vdW-DF-cx predicts that pyrite FeS2 in Pa-3 has a formation energy of -0.70 eV per atom. When it is measured, the formation enthalpy is -178.2 kJ/mol (pyrite, 298 K).

r2SCANh predicts that La4Cu6MnS10 in P-1 (on the r2SCAN structure) has a calculated least direct gap of 2.42 eV.

DFT-r2SCAN predicts that CsNbB2O6 in Pmn2_1 has a cohesive energy of 6.34 eV per atom.

r2SCAN0 predicts that defect chalcopyrite HgGa2S4 (on the r2SCAN structure) has a calculated least direct gap of 3.56 eV. In experiments on it, the smallest direct gap is 2.84 eV (thiogallate, 300 K, optical).

DFT-HSE06 gives brownmillerite-type Sr2Co2O5 in Ima2 a spin moment of Co of 2.92 μB and a spin moment of O of 0.29 μB. When it is measured, the ordered moment is 3.12 μB (for Co, give or take 0.13, the larger of two, on the octahedral site, at 10 K, by neutron diffraction, on a powder).

HSE06+D3 predicts that orthorhombic Ba2SiO4 has a calculated least direct gap of 6.55 eV.

revPBE+D3 predicts that NbNi3 in Pmmn has a formation energy of -0.33 eV per atom. Measurements on it find a formation enthalpy of -127.2 kJ/mol (powder, calorimetry).

PBE+D3 predicts that trigonal Cs3Sb2Cl9 in P321 has a calculated band gap of 2.31 eV. In experiments on Cs3Sb2Cl9 (P321), the optical gap is 2.86 eV (single crystal, 295 K, UV-vis absorption edge).

DFT-PBE gives CaCu5-type LaNi5 in P6/mmm an elastic constant C33 of 260 GPa, an elastic constant C44 of 61.9 GPa and an elastic constant C66 of 47.4 GPa. In experiments on LaNi5 (P6/mmm), the C33 is 230 GPa (hexagonal) and the C44 is 59.9 GPa (hexagonal).

PBE+U predicts that ilmenite-type CoTiO3 has a spin moment of Co of 2.55 μB. As measured, it has an ordered moment of 3.08 μB (for Co, at 1.5 K, by neutron diffraction, on a powder).

DFT-PBE gives K3Nb2AsSe11 in Cc a volume of 30.0 Å³ per atom. Experiment gives K3Nb2AsSe11 (Cc) a volume of 27.76 Å³/atom (diffraction).

vdW-DF3-opt2 predicts that argyrodite-type Ag7AsS6 has a volume of 20.4 Å³ per atom. In the lab, Ag7AsS6 (P213) shows a volume of 20.52 Å³/atom (diffraction).